First-principles data

SrMgMnPt2 in I-4m2
functional: BLYP
remark: not the ground state
atomic volume: 22.2 Å³ per atom

Zr2Sn intermetallic in #140
functional: TM
atomic volume: 22.5 Å³ per atom

rhombohedral lanthanum gallium oxide in #167, +1.2% uniaxial strain along [1-100]
functional: r²SCAN
atomic volume: 11.8 Å³ per atom
experiment: unstrained LaGaO3 (R-3c): volume = 11.91 Å³/atom (diffraction)

CdZn3S3Te in #156, +1.5% uniaxial strain along [1-100]
functional: r²SCAN
atomic volume: 23.3 Å³ per atom

beryllium mercury sulfide BeHgS2 in #160
functional: LDA
atomic volume: 18.7 Å³ per atom

CsKS2 in Imm2
functional: r²SCAN
atomic volume: 38.9 Å³ per atom

SrRhSi6 in P4/mmm
functional: PET-MAD-S 1.6 (machine-learned potential)
atomic volume: 17.1 Å³ per atom

strontium zirconium trioxide (SrZrO3) in #62, +1% biaxial strain in the (001) plane
functional: rigid-ion Morse (force field)
atomic volume: 14.2 Å³ per atom
experiment: unstrained SrZrO3 (Pnma): volume = 13.79 Å³/atom (diffraction)